Calculated properties

HSE06 run on AlAu₂Zr (space group Immm) finished: near-Fermi-level density of states (DOS, window half-width ≈ 0.4 eV) = 0.263 states/eV per atom
r2SCAN run on Ba₂IrNiO₆ (space group Fm3̄m), +1% isotropic strain within the (001) plane finished: atomic volume = 13.1 Å³/atom
r2SCAN run on half-Heusler GeNiZr, +1.5% isotropic strain within the (001) plane finished: mass per unit volume = 7.215 g/cm^3, avg. NN distance r_NN = 2.553 Å, min. Ni–1NN distance = 2.553 Å, maximum first-shell bond length around nickel = 2.553 Å, strain along the (001) plane normal = -0.961 %
r2SCAN run on Br₂Cs (space group C2/m) finished: atomic volume = 45.2 Å³/atom
LDA run on Ti6Nb3NiPd2 (space group Cmmm) (remark: doubtful: it includes the strain energy of another functional's geometry) finished: ΔH_f = -0.28 eV per atom
HSE06 run on NbCoNiAl (space group F-43m), at 3 GPa finished: calculated VBM–CBM gap = 0.00 eV
PET-OMat-S (machine-learned potential) run on Au₃La₄Zn (space group P4/mmm), external pressure of 8 GPa finished: atomic volume = 24.2 Å³/atom
r2SCAN run on Ti2Pt2Cu2InAl (space group P-4m2) (remark: without LO-TO splitting) finished: maximum zone-center phonon frequency (no LO-TO splitting) = 311 cm⁻¹
LDA run on InSbSn (space group P3m1), -1.5% strain applied along the [0001] axis (remark: doubtful) finished: average electron speed at the Fermi level = 8.486 10⁵ m/s
PBEsol run on Sc2Al3 (space group P4/m) finished: elastic stiffness constant C33 = 110.0 GPa, elastic stiffness constant C44 = 80.23 GPa, VRH Poisson's ratio = 0.224, polycrystalline longitudinal sound velocity = 7.108 km/s, transverse wave speed c_T in a polycrystalline solid = 4.240 km/s, Debye temperature from elastic wave velocities = 530.2 K
LDA (VWN) run on MnNi₄Sc (space group F4̄3m) finished: near-Fermi-level density of states (DOS, window half-width ≈ 0.2 eV) = 0.909 states/eV per atom, spin polarization near the Fermi level = -40.59 %, maximum local spin moment = 3.743 Bohr magnetons
HSE06 run on Ag₂Ga₂Sc (space group I4/mmm), in the unit cell of YAg₂Ga₂ (remark: without LO-TO splitting) finished: maximum zone-center phonon frequency (no LO-TO splitting) = 262 cm⁻¹
PET-OMat-S (machine-learned potential) run on BaNb₂O₆Pb (space group Fm3̄m), external pressure of 7.5 GPa (remark: without LO-TO splitting) finished: maximum zone-center phonon frequency (no LO-TO splitting) = 792 cm⁻¹
PET-OMat-S (machine-learned potential) run on hexagonal molybdenum phosphide, -1% isotropic strain within the (112̄0) plane finished: lowest zone-centre optic mode frequency (negative when imaginary) = 383.7 cm⁻¹
MACE-MPA-0 (machine-learned potential) run on Al₂AuMg₄Pd₃ (space group C2) finished: ΔH_f = -0.62 eV per atom
r2SCAN run on Y2ZnCo3 (space group R-3m) (remark: doubtful: it relaxed to a cell whose proportions differ from the given one's by over 8%) finished: bulk modulus = 94 GPa
r2SCAN run on magnesium hafnate (space group R3c) finished: G_VRH = 101.6 GPa, aggregate Young's modulus Y (VRH) = 256.2 GPa, elastic stiffness constant C11 = 325.6 GPa, elastic stiffness constant C12 = 129.3 GPa, elastic stiffness constant C13 = 105.5 GPa
r2SCAN run on ordered Cd₀.₂₅Zn₀.₇₅S₀.₂₅Te₀.₇₅ (space group R3m) finished: hole conductivity effective mass (directional harmonic mean) = 0.259 m0
LDA run on Cu₃Ge₂SiTi₃ (space group P6̄2m) finished: atomic volume = 13.5 Å³/atom
PET-OMAD-S (machine-learned potential) run on IrPt₁₀Rh (space group I4/mmm), -1.5% isotropic strain within the (001) plane finished: energy relative to the unstrained structure = 5.773 meV per atom, half-trace of the in-plane stress tensor (compression negative) = -4.470 GPa
PBEsol run on As₂BaMg₂O₈ (space group R3̄), external pressure of 6 GPa finished: static dielectric constant ε_0 = 8.9
rVV10 run on orthorhombic antimony triselenide, -2% isotropic strain within the (010) plane finished: lowest zone-centre optic mode frequency (negative when imaginary) = 14.45 cm⁻¹
r2SCAN run on Ag₂Li₂Se₄Ti (space group C222) finished: mass per unit volume = 4.087 g/cm^3, avg. NN distance r_NN = 2.515 Å, a = 6.016 Å, length of lattice vector b = 13.03 Å, c-axis lattice parameter = 6.151 Å, average nearest-neighbor distance at the 18-coordinate Li site = 3.779 Å
MACE-MPA-0 (machine-learned potential) run on Cd2SnSiBi4 (space group I-42m) finished: lowest zone-centre optic mode frequency (negative when imaginary) = 11.58 cm⁻¹
GW (G0W0 from PBEsol) run on ordered ZnSn₀.₅Ge₀.₅O₃ (space group R3) finished: calculated VBM–CBM gap = 3.66 eV
PBEsol run on CSi₇ (space group I4̄2m) (remark: without LO-TO splitting) finished: maximum zone-center phonon frequency (no LO-TO splitting) = 699 cm⁻¹
PBEsol run on ordered Si₂.₅Ge₁.₅C (space group R3m) finished: ΔH_f = 0.34 eV per atom
HISS run on ordered Ge₀.₃₇₅Si₀.₆₂₅C (space group P3m1) finished: calculated minimum direct energy gap = 4.380 eV
LDA run on BeNaP (space group P4/nmm) finished: atomic volume = 15.0 Å³/atom
r2SCAN run on AsCdSSc (space group R3m) finished: lowest zone-centre optic mode frequency (negative when imaginary) = 41.58 cm⁻¹
r2SCAN run on PtAu2 (space group I4/mmm) finished: electron-phonon resistivity at 300 K = 3.5 micro-ohm cm
LDA run on AlB2-type calcium disilicide (space group P6/mmm) (remark: without LO-TO splitting) finished: maximum zone-center phonon frequency (no LO-TO splitting) = 431 cm⁻¹; vs experimental value: CaSi2 (layered Zintl phase, R-3m): highest zone-centre phonon = 415 cm⁻¹ (powder, Raman spectroscopy)